Calculated properties

1. NiScF7 in P2_1, no. 4: r2SCAN+U net magnetic moment 0.00 μB/atom
2. BaNiAs(11-20) surface in P6_3/mmc, no. 194, spin-paired calculation: DFT (PBE) surface energy 0.73 J/m2
3. tetragonal GeAs(301) surface: DFT (r2SCAN) surface energy 0.35 J/m2
4. crystal of silicon grown at 575 °C with gallium impurities at a density of 10^19.55 cm⁻³: our DFT code (r2SCAN) log10 of the holes per cm³ 19.55, supersaturation 0.0826 eV
5. La(SO4)Br in R3m: r2SCAN+D3 net magnetic moment 0.00 μB/atom
6. ScIr3B in Pm-3m, no. 221: DFT (r2SCAN) net magnetic moment 0.00 μB/atom
7. Y2RuPd in Fm-3m, no. 225: r2SCAN+rVV10 density 7.96 g/cm³, energy above competing phases 41 meV/atom, cohesive energy 5.57 eV/atom, states at Fermi level 0.40 per eV per atom
8. IrBe in Cmcm, no. 63: DFT (PBE) density 15.19 g/cm³, energy above competing phases 78 meV/atom, cohesive energy 6.01 eV/atom, states at Fermi level 0.58 per eV per atom
9. La overlayer separated from the (110) face of GaP by 3 silicon planes: our DFT code (LDA) electron barrier 1.47 eV, work of separation 2.94 J/m²
10. GaSb doped to 10^20.6 cm⁻³ with magnesium, grown at 700 °C in 10^−1 bar of hydrogen with the anion chemical potential a fraction 0.75 of the way from the anion-poor to the anion-rich limit, and subsequently annealed at 400 °C: VASP (PBEsol) log10 of the holes per cm³ 20.48, log10 of the compensating charge per cm³ 19.51, supersaturation 0.259 eV
11. Zr3N3Br2Cl in C2/m, no. 12: hybrid DFT (HSE06) calculated band gap 2.46 eV
12. In4AsP2Sb (ε = −2%): golden rule with model ε(q) on k·p from HSE with spin-orbit coupling, exact exchange interpolated by composition log10 of the direct electron Auger coefficient Cn -28.09 cm⁶/s, log10 of the direct hole Auger coefficient Cp -27.74 cm⁶/s
13. TmPdAl in Pnma, interstitial H: DFT (r2SCAN) (remark: 4f moments left out) binding energy of one added H atom 0.13 eV, volume that one added H atom takes up 2.6 Å³, change of the cell's net moment with one H atom added 0.00 μB
14. Ba3Nb8O13 in I4/mmm, no. 139, compare: mixture: RPBE band gap in RPBE 0.00 eV
15. molybdomenite (PbSeO3): vdW-DF3-opt2 density 7.00 g/cm³, energy above competing phases -58 meV/atom; vs experiment: density = 7.08 g/cm³ (monoclinic, X-ray density)
16. GaTeBr in Pnnm, (010) surface: r2SCAN+D4 surface energy 0.10 J/m2
17. K2HfCl6 in Fm-3m: r2SCAN+rVV10 net magnetic moment 0.00 μB/atom
18. BaPd3 in R-3m, no. 166: DFT (r2SCAN) density 9.30 g/cm³, energy above competing phases -1 meV/atom, cohesive energy 4.10 eV/atom, states at Fermi level 0.78 per eV per atom
19. RbAc2Ag5Sn(0001) surface in P-6m2, no. 187: DFT (r2SCAN) work function 1.45 eV
20. K4CO4 in C2/c, no. 15: hybrid DFT (HSE06) calculated least direct gap 4.35 eV
21. GaAlS3(010) surface in Cmc2_1, no. 36: HSE06, with the vacuum from r2SCAN+rVV10 ionisation energy by HSE06 at the most stable face 6.96 eV, electron affinity by HSE06 3.56 eV
22. pyrite-type PtSb2 in Pa-3, no. 205: r2SCAN+rVV10 formation energy -0.53 eV/atom; vs experiment: formation enthalpy = -159.6 kJ/mol (powder, high-temperature direct synthesis calorimetry)
23. ZrPd2Au in I4/mmm, no. 139: DFT (PBE) formation energy -0.73 eV/atom
24. 3-fold coordinated V_O with a neighboring Sr atom in HfO2 for Δμ(O) = −2 eV: our DFT code (r2SCAN, Freysoldt) correlation energy U 0.996 eV, binding energy 1.87 eV